According to HSE06, BaCa$_2$MnPHF$_4$ [R3m] has a calculated band gap of 2.70 eV.
According to HSE06, GeV$_2$S$_4$ [P$\bar{3}$m1] has a calculated band gap of 1.63 eV.
According to HSE06, ScOsO$_4$ [P$\bar{4}$2$_1$m] has a calculated band gap of 1.58 eV.
According to r2SCAN+U, layered Li$_2$MnO$_3$ has a calculated band gap of 2.94 eV. When it is measured, the optical gap is 2.03 eV (roughly, at an unstated temperature, from the optical absorption edge).
At the r2SCAN+rVV10 level, Sc(AsF6)F2 [R-3m] shows a calculated band gap of 4.21 eV.
According to HSE06, scheelite-type CaMoO$_4$ [I4$_1$/a] has a calculated band gap of 4.88 eV. When CaMoO4 (I41/a) is measured, the band gap is 3.87 eV (powder, optical band gap).
According to HSE06, SrYAlTiO$_6$ [Pc] has a calculated band gap of 4.87 eV.
At the r2SCAN+rVV10 level, SeO$_2$ [P2$_1$/m] (without spin polarization) shows a calculated band gap of 3.97 eV.
At the HSE06 level, BaFe12O19 [P63mc] shows a calculated band gap of 2.69 eV.
According to r2SCANh, zinc-blende BP has a calculated band gap of 1.92 eV. As measured, it has a band gap of 2.0 eV (298 K).
At the r2SCAN level, Al$_7$C [P4/mmm] shows a calculated band gap of 0.00 eV.
At the HSE06+D3 level, Sc$_2$GeSb$_2$S$_8$ [C2/m] shows a calculated band gap of 0.88 eV.
According to r2SCAN, SrScO [Cmcm] has a calculated band gap of 0.00 eV.
According to GW (G₀W₀@HSE06), CdTe$_2$ [Pa$\bar{3}$] has a calculated band gap of 1.23 eV. In experiments on CdTe2 (Pa-3), the band gap is 1.08 eV (film, indirect gap).
According to HSE06, NaSbF$_6$ [R$\bar{3}$] has a calculated band gap of 7.77 eV.
According to r2SCAN+rVV10, Cu$_2$Sn$_3$SiN$_4$ [P$\bar{4}$2$_1$m] has a calculated band gap of 0.00 eV.
At the HSE06 level, rock-salt VH [Fm$\bar{3}$m] shows a calculated band gap of 0.00 eV.
According to r2SCAN, PtGaAlO$_5$ [P6$_3$mc] has a calculated band gap of 1.73 eV.
At the r2SCAN level, BiPtIr2O6 [Cmmm] shows a calculated band gap of 0.00 eV.
According to HSE06, Mg3Be4P4S [R-3m] has a calculated band gap of 1.76 eV.
According to HSE06, C$_2$N$_2$Se$_2$ [P2$_1$2$_1$2$_1$] has a calculated band gap of 3.41 eV.
At the r2SCAN level, YZrO$_2$N [P$\bar{3}$m1] shows a calculated band gap of 2.50 eV.
According to HSE06, BiAlO4 [I41md] has a calculated band gap of 1.36 eV.
At the HSE06 level, K$_3$RuNb$_2$O$_6$(BO$_3$)$_2$ [Ima2] shows a calculated band gap of 2.24 eV.